PET-MAD-S 1.6 (machine-learned potential) run on Sr2Cu3O5 (#71), -2.25% biaxial strain in (001), no Poisson relaxation finished: energy relative to the unstrained cell = 12.45 meV/atom, mean in-plane stress, positive in tension = -7.686 GPa
LMBJ run on Li2Sc2SiS6 (Cc) (remark: doubtful) finished: mean electron effective mass = 3.44 electron masses
AM05 run on orthorhombic MnCoSi (Pnma), +1% biaxial strain in the (001) plane finished: density of states within about 0.4 eV of the Fermi level = 0.716 states/eV per atom, spin polarisation near the Fermi level = -21.93 %, largest spin moment on one atom = 2.781 μB [experiment: unstrained MnCoSi (Pnma): ordered moment 2.6 μB (for Mn, 4.2 K, neutron diffraction)]
PBEsol run on Ir2Sn (#62) finished: density of states within about 0.4 eV of the Fermi level = 0.552 states/eV per atom, shear modulus (Hill average) = 85.26 GPa, Young's modulus (Hill average) = 228.9 GPa, Poisson's ratio (Hill average) = 0.342, longitudinal speed of sound in a polycrystal = 4.500 km/s, transverse speed of sound in a polycrystal = 2.203 km/s
WC run on NbCo4Ga3 (#139) finished: density of states within about 0.2 eV of the Fermi level = 0.396 states/eV per atom, spin polarisation near the Fermi level = 45.72 %, largest spin moment on one atom = 0.595 μB
HSE06@PBE run on ordered Hf0.75Zr0.25O2 (#121), -2% equibiaxial strain in (001) finished: computed band gap = 6.48 eV
GW (G0W0 from PBE) run on KH (potassium hydride) (#225) finished: computed band gap = 5.95 eV
AM05 run on ScZrBi (#139), -4.5% equibiaxial strain in (110) finished: density of states within about 0.2 eV of the Fermi level = 1.008 states/eV per atom
PBEsol run on MgMoS4 (P2/c) finished: density of states within about 0.4 eV of the Fermi level = 0.264 states/eV per atom
MS2 run on Cs2AuAs (Cmcm) finished: hole mass (harmonic mean over directions) = 1.053 m_e
DD-r²SCANH run on C7H9NO2S (#1) finished: computed band gap = 6.95 eV
WC run on Sc3AlO (#221), +3% equibiaxial strain in (111) finished: density of states within about 0.2 eV of the Fermi level = 0.732 states/eV per atom